First-principles data

PbSrTi2O6 (P4/mmm, tetragonal); r²SCAN; average volume per atom 12.1 A^3/atom
ordered In0.75Ga0.25Se (P3m1, trigonal), -1% (0001) biaxial strain; PBE+D3(BJ); average volume per atom 27.8 A^3/atom
YNi2Si2 (I4/mmm, tetragonal), P = 2 GPa; GGA-PBEsol; average volume per atom 14.4 A^3/atom [experiment: YNi2Si2 (I4/mmm) at ambient pressure: volume 14.97 Å³/atom (diffraction)]
gallium sesquiselenide (Ga2Se3) (P6_122, hexagonal); GGA-PBEsol; average volume per atom 24.6 A^3/atom [experiment: Ga2Se3 (Cc): volume 24.56 Å³/atom (diffraction)]
TiTaCo6 (P4/mmm, tetragonal), +4.5% (100) biaxial strain; GGA-PBE; average volume per atom 12.3 A^3/atom
RuIr3Ni2Si3 (P3m1, trigonal), under uniaxial strain of -3% in the [0001] direction; r²SCAN; average volume per atom 14.1 A^3/atom
silver chromium disulfide (AgCrS2) (R3m, rhombohedral); PBE+U; average volume per atom 19.0 A^3/atom [experiment: volume 18.11 Å³/atom (diffraction)]
NbTiAlC (P-6m2, hexagonal); GGA-PBEsol; average volume per atom 13.9 A^3/atom